DFT results

Sc3PbB (Pm-3m)
functional: GGA-PBE
volume: 20.6 Å³ per atom
experiment: volume 19.75 Å³/atom (diffraction)

LaBiO2Se (Cmcm)
functional: HSE06+D3
volume: 18.4 Å³ per atom

Gd(OH)3 (Cmc21)
functional: r²SCAN+rVV10
volume: 8.6 Å³ per atom
experiment: Gd(OH)3 (P63/m): volume 9.00 Å³/atom (diffraction)

BaAgO2Br (Cmcm)
functional: r²SCANh
volume: 23.1 Å³ per atom

Yb3BiN (Pm-3m)
functional: r²SCAN
volume: 22.3 Å³ per atom

LiCu3O4 (P-1)
functional: r²SCAN
volume: 9.9 Å³ per atom

MgMnWBr7 (P2)
functional: r²SCAN+U+rVV10
volume: 31.7 Å³ per atom

HfMnSi2 (Pbam)
functional: r²SCAN
volume: 14.4 Å³ per atom

Fe3CrO6 (R3)
functional: r²SCAN+U
volume: 10.0 Å³ per atom

Zr2Tc3Si (P63/mmc)
functional: r²SCAN
volume: 16.5 Å³ per atom

Sc2O3 (C2/c)
functional: GGA-PBE
volume: 13.1 Å³ per atom
experiment: Sc2O3 (Ia-3): volume 11.80 Å³/atom (diffraction)

Ti6GeTe2 (P-62m)
functional: GGA-PBEsol
volume: 17.4 Å³ per atom

MgMnSi2N4 (Pc)
functional: GGA-PBE
volume: 10.8 Å³ per atom

Lu2Ni3ZnSi4 (Ibam)
functional: GGA-PBE
volume: 15.0 Å³ per atom

C2HPN2 (Cm)
functional: r²SCAN+D4
volume: 17.3 Å³ per atom

CsCO (I4/mmm)
functional: r²SCAN
volume: 21.5 Å³ per atom